Simulation summary

MgScPtSi(101̄0) surface [P6₃mc, No. 186], 7.5 Å thick film by LDA (remark: doubtful: it includes the strain energy of another functional's geometry) → surface energy 1.84 J/m²
V2AlC MAX phase [P63/mmc], (10-10) surface, 5.0 Å film by PBE (remark: doubtful) → density of states within about 0.2 eV of the Fermi level 0.676 states/eV per atom
BaPb(010) surface [Cmcm, No. 63], 12.9 Å thick film by PET-MAD-S 1.6 (machine-learned potential) → surface energy 0.29 J/m²
SnPtTe₄ [Imma, No. 74] by PBEsol → formation energy -0.21 eV per atom
SnPtS3Se [Pm] by GLLB-SC → hole mass (harmonic mean over directions) 0.432 m_e
Mo2S3Se [P21/m], P substituting for S (site 3 of 3), 8.33% P by GFN1-xTB (tight binding) (remark: doubtful: it relaxed to a cell whose proportions differ from the given one's by over 8%) → calculated widest gap near the Fermi level 0.624 eV, calculated gap between filled and empty levels 0.000 eV [observed: Mo2S3Se (alloy, P63/mmc): optical gap 1.79 eV (1 layer, photoluminescence)]
C11b tungsten disilicide(110) surface, 4.5 Å thick film by LDA → surface energy 2.56 J/m²
Ta2O5 [Cm] by LDA → calculated widest gap near the Fermi level 3.064 eV, calculated gap between filled and empty levels 3.064 eV [observed: Ta2O5 (phase not stated): band gap 4.0 eV]
FeNi₂ [I4/mmm, No. 139] by PBE → net magnetic moment 1.28 μB per atom [observed: FeNi2 (alloy, Fm-3m): saturation moment per atom 1.444 μB (2 K, SQUID)]
IrCS₄(010) surface [P2₁/c, No. 14], 11.3 Å thick film by WC (remark: doubtful: it includes the strain energy of another functional's geometry) → surface energy 0.70 J/m²
ZrTi₃O₈ [C222, No. 21], substitutional Ta on the Ti site (site 1 of 2), sublattice concentration 1/9 by LDA (remark: doubtful) → net spin moment of the cell 0.285 μB, largest spin moment on one atom 0.044 μB
ZrVSe₂Te₂ [Pm, No. 6], freestanding sheet, thickness 1 layer by PBE+D3(BJ) → calculated band gap 0.00 eV